Calculated properties

tetragonal RbKMnF4 (I4mm) was studied in GGA-PBE, where its conduction-band effective mass equals 0.51 mₑ. Within PET-OMat-S (machine-learned potential), tetragonal Ni2CN (P4/mmm) (keeping the V2CN lattice) (remark: without LO-TO splitting) is found to have a highest Γ-point phonon frequency of 190 cm^-1. tetragonal SiSn (I-4m2) was studied in r2SCAN+rVV10, where its D(E) averaged from about 0.2 eV below to about 0.2 eV above EF equals 0.374 states/eV per atom and its average band velocity magnitude at EF equals 12.97 10⁵ m/s. Within LDA, orthorhombic HgPb3STe3 (Pmm2) is found to have an E_form of -0.31 eV per atom. cubic MoOS (F-43m) (shear strain of +5.4% between the [001] and [110] directions) was studied in GGA-PBEsol (remark: without LO-TO splitting), where its highest Γ-point phonon frequency equals 431 cm^-1. Within GFN1-xTB (tight binding), tetragonal SnSi6C7 (I-4m2) (biaxially strained by +1% in the (001) plane) is found to have a calculated E_gap of 1.86 eV. cubic AlFe2Si (Fm-3m) was studied in SCAN, where its calculated E_gap equals 0.00 eV. orthorhombic HfZr2TiO8 (Pmm2) was studied in mBJ, where its calculated minimum vertical band gap equals 3.241 eV. Within LDA, hexagonal PbVS3 (P63/mmc) (remark: doubtful: it includes the strain energy of another functional's geometry) is found to have an E_form of -0.78 eV per atom. monoclinic CdMg2ZnO4 (Pm) (shear strain of +2.25% between the [010] and [001] directions) was studied in GGA-PBEsol, where its hole effective mass mh* harmonically averaged over directions equals 1.020 mₑ, its E_strain equals 0.681 meV atom⁻¹ and its shear stress component equals 0.751 GPa. Within SCAN, monoclinic AgCu2Sn (Pm) is found to have a D(E) averaged from about 0.2 eV below to about 0.2 eV above EF of 0.234 states/eV per atom. Within LDA, rhombohedral InAlP2 (R3m) (-2.4% strain applied along the [11-20] axis) is found to have a calculated minimum vertical band gap of 1.301 eV. Experimentally, In0.5Al0.5P (zincblende random alloy, F-43m) has a smallest direct gap of 2.6 eV (film, low-temperature optical absorption). Within AM05, HfTi7Si7Ge (Pm) (+1.5% biaxial strain in the (001) plane) is found to have a D(E) averaged from about 0.4 eV below to about 0.4 eV above EF of 0.427 states/eV per atom. rhombohedral Ga4Al3N3As4 (R3m) was studied in GGA-PBE, where its ρ_calc equals 4.630 g/cm3, its average nearest-neighbor distance equals 2.139 Å, its lattice parameter along the a axis equals 3.686 Å, its c lattice constant equals 64.14 Å and its ⟨d⟩ from the N site to its 4 NNs equals 2.122 Å. rhombohedral CuSbTe2 (R3m) was studied in optB88-vdW, where its volume per atom equals 33.2 Å³/atom. Within GGA-PBE, trigonal CsTlTiCl6 (P3m1) (remark: without LO-TO splitting) is found to have a highest Γ-point phonon frequency of 324 cm^-1. Within r²SCAN, cubic CsSb2 (Fd-3m) (remark: doubtful) is found to have an E_form of -0.27 eV per atom. Within PET-OMat-S (machine-learned potential), tetragonal Cd2HgSe3 (I-4m2) is found to have a volume per atom of 30.2 Å³/atom. Within PW91, rhombohedral Sc4InN5 (R-3m) is found to have a calculated minimum vertical band gap of 1.418 eV. cubic BeY3PS4 (P-43m) (biaxially strained by -3% in the (001) plane) was studied in PBE0@PBE, where its calculated E_gap equals 2.97 eV. Within HSE06@PBE, NaLiTaNbO6 (C2) (-2% biaxial strain in the (100) plane) is found to have a calculated E_gap of 5.86 eV. Within GGA-PBEsol, cubic CsCaH3 (Pm-3m) (biaxially strained by +1% in the (111) plane) is found to have a hole effective mass mh* harmonically averaged over directions of 0.729 mₑ. Within r²SCAN, tetragonal SnSF2 (P4/mmm) is found to have an elastic stiffness c13 of 3.18 GPa, an elastic stiffness c33 of 199.9 GPa, an elastic stiffness c44 of 24.95 GPa, a Hill-averaged Poisson ratio of 0.268, a longitudinal sound speed in the polycrystalline material of 5.624 km/s and a shear sound speed (polycrystalline) of 3.166 km/s. cubic Gd3AlC (Pm-3m) (biaxially strained by -0.5% in the (001) plane) was studied in LDA, where its D(E) averaged from about 0.2 eV below to about 0.2 eV above EF equals 0.530 states/eV per atom, its spin polarisation near the Fermi level equals -16.51 % and its maximum site-projected spin moment equals 6.954 μB. cubic BaSeO4 (F-43m) (at 7.5 GPa) was studied in RPBE, where its calculated E_gap equals 3.78 eV. Within r²SCAN, zinc blende InN (remark: without LO-TO splitting) is found to have a highest Γ-point phonon frequency of 457 cm^-1. Measurements on InN (F-43m) find a highest zone-centre phonon of 457 cm⁻¹ (film, Raman scattering). tetragonal Si2CGe (P-4m2) (+2% biaxial strain in (001), no Poisson relaxation) was studied in GFN1-xTB (tight binding) (remark: without LO-TO splitting), where its highest Γ-point phonon frequency equals 462 cm^-1. Within r²SCAN, triclinic Sr2CrTeO6 (P-1) is found to have a net magnetic moment μ of 0.00 μB/atom. Within optB88-vdW, VSi2 (I4/mmm) is found to have a D(E) averaged from about 0.2 eV below to about 0.2 eV above EF of 0.422 states/eV per atom. monoclinic LiYO2 (biaxially strained by -2.4% in the (001) plane) was studied in PET-OMat-S (machine-learned potential), where its E_strain equals 7.424 meV atom⁻¹ and its mean biaxial stress (tension positive) equals -3.658 GPa. trigonal AgAlO2 (P3m1) (keeping the AgGaO2 lattice) was studied in MACE-MPA-0 (machine-learned potential), where its lowest optical-branch frequency at the BZ center (negative for an imaginary mode) equals 60.69 cm^-1. tetragonal Sr2RuNbO6 (I4/m) (biaxially strained by -0.8% in the (001) plane) was studied in r²SCAN, where its calculated E_gap equals 0.00 eV.